Computed values

Substitutional silicon on the germanium site (next to 3 Ir and 6 Pd) in iridium palladium germanide IrPdGe (P31m) (1 in 9) was studied in GGA-PBE, where its substitution energy equals -0.8 eV. Experiment gives unstrained WSe2 (P63/mmc) a = 3.289, c = 12.988 Å. Within PBE+D3(BJ), 2H-WSe2 (under +1% of biaxial strain in the (0001) plane) is found to have a lattice parameter a of 3.310 Å and a lattice parameter c of 12.73 Å. Within GGA-PBE, the (110) surface of NiCuO4 (Imma) (6.0 Å film) (remark: doubtful: it includes the strain energy of another functional's geometry) is found to have an E_surf of 0.8 J/m2. Experiment gives WSSe (alloy, P63/mmc) an optical gap of 1.77 eV (1 layer, micro-photoluminescence peak). Within HSE06@PBE, a free-standing 2D crystal of WSSe (P-3m1) (4 layers) is found to have a calculated minimum direct energy gap of 2.260 eV. Within DFT-LDA, a Si-XII(11-20) slab (11.7 Å film, hydrogen-capped) is found to have an ionization potential of 4.6 eV. Within r²SCAN, a GeSiO4(001) slab (P2/c) (7.0 Å film) is found to have a CBM depth below vacuum of 4.3 eV. the scandium indium oxide ScIn3O6 (R3) was studied in GGA-PBE, where its me* equals 0.26 m_e. Ta substituting for Hf in ZrHfO4 (P-4m2) (1 in 4) was studied in GGA-PBEsol (remark: doubtful: the moment doesn't fit the electron count, so bands are partly filled on this k-mesh), where its total magnetic moment per cell equals 0.716 μB and its max. atomic spin moment ms equals 0.496 μB.